Computed values

NiWO$_4$ in No. 14, (001) facet, 10.0 Å thick by HSEsol → calculated bandgap energy 3.20 eV; vs experiment: bulk NiWO4 (monoclinic wolframite, P2/c): band gap 3.0 eV (powder, 300 K, optical absorption)
MgCdSSe in Pm, (010) surface, 14.6 Å film by HSE06 → calculated smallest valence-to-conduction band gap at the same k-point 2.999 eV
CaY$_2$Cu in No. 123, substitutional Li on the Cu site, site fraction 1/8 by PET-MAD-S 1.6 (machine-learned potential) → substitution energy E$_{sub}$ 0.66 eV
YbNi$_2$Si$_2$ in No. 139, (100) facet, 3.9 Å thick by HSE06 → work function 4.02 eV
MgY$_2$O$_4$ in No. 74 by PBEsol → lattice constant a 6.514 Å, b 6.642 Å, c lattice constant 8.945 Å
thortveitite-type Sc2Ge2O7 in C2/m, Bi substituting for Ge, 1 in 6 by LDA → calculated widest band gap in the vicinity of the Fermi level 2.281 eV, calculated highest occupied to lowest unoccupied eigenvalue gap 0.440 eV
tetragonal GeP, neutral Ge antisite on the P site, 32-atom supercell, Ge-rich conditions by PBEsol → formation energy 0.50 eV
BaRhTeO$_6$, (11-20)-oriented film, roughly 8 angstroms thick, using the ordered phase's crystallographic axes, outermost oxygen atoms replaced by selenium by HSE06 → calculated bandgap energy 0.00 eV